Computed values

r2SCAN+rVV10 predicts that TiIrSe4 (titanium iridium selenide) (space group C2/m) has a real permittivity ε′ at 633 nm of 6.7 and an imaginary relative permittivity (2nk) at 633 nm of 13. DFT (r2SCAN) predicts that Zr4ZnInC2 (zirconium zinc indium carbide) (space group P-6m2) (remark: elastically unstable) has an elastic constant C11 of 266 GPa, an elastic constant C12 of 67.9 GPa, an elastic constant C13 of 59.5 GPa, an elastic constant C33 of 201 GPa and an elastic constant C44 of -6.7 GPa. DFT (r2SCAN) predicts that Cr2MnFe (space group Pmmm) has an interband ε2 averaged over 800–2500 nm of 22. DFT (r2SCAN) gives Ca2Ir3AgGe4 (space group P-4m2) a DOS at EF with SOC of 0.54 per eV per atom. DFT (r2SCAN) gives RbK3(NO3)4 (space group R32) an average Bader charge of Rb of 0.91 e, an average Bader charge of K of 0.91 e, an average Bader charge of N of 0.89 e and an average Bader charge of O of -0.60 e. DFT (r2SCAN) gives Ba2ZnSc(BO3)3 (space group P-1) a bulk elastic modulus of 82 GPa. DFT (r2SCAN) predicts that Sr5SnSi2 (strontium tin silicide) (space group I4/mcm) has a tin electric field gradient (Vzz) of -0.85 ×10²¹ V/m², a Sn quadrupolar asymmetry parameter ηQ of 0.00, a silicon electric field gradient (Vzz) of 3.43 ×10²¹ V/m² and a Si quadrupolar asymmetry parameter ηQ of 0.13. r2SCAN+rVV10 predicts that RbCaTaS4 (rubidium calcium tantalum sulfide) (space group P21/m) has an average Bader charge of Rb of 0.84 e, an average Bader charge of Ca of 1.55 e, an average Bader charge of Ta of 2.04 e and an average Bader charge of S of -1.11 e. r2SCAN+rVV10 shifted to the HSE06 gap predicts that molybdenum ditelluride (space group P-6m2) has a n(0) of 3.62, a clamped-ion dielectric permittivity ε(∞) of 13.1, a refractive index at 589 nm of 4.94, a birefringence in the long-wavelength limit of 0.938, a birefringence (λ = 589 nm) of 2.032 and a direct optical absorption onset E_onset at 1 μm⁻¹ of 1.49 eV. In experiments on MoTe2 (2H, P63/mmc), the refractive index is 3.3 (at 1550 nm, along c, spectroscopic ellipsometry) and the electronic permittivity is 8.4 (along c, from reflectance at 1.6 um, at liquid-nitrogen temperature). In experiments on MoTe2 (P63/mmc), the size of the birefringence is 1.54 (roughly, negative, for light of 1,550 nm, by spectroscopic ellipsometry, on exfoliated multilayer flakes). hybrid DFT (HSE06) predicts that Na2NbI6 (sodium niobium iodide) (space group R-3) has a calculated minimum direct band gap of 1.14 eV. DFT (r2SCAN) predicts that Ag5Al3 (space group P-1) has a product of resistivity and electron mean free path along the least favourable axis of 14.1 ×10⁻¹⁶ Ω m². DFT (r2SCAN) predicts that Y6MgZn (space group I4/mmm) has a reflectance trough wavelength of 520 nm and a dip reflectivity R_dip of 44 %.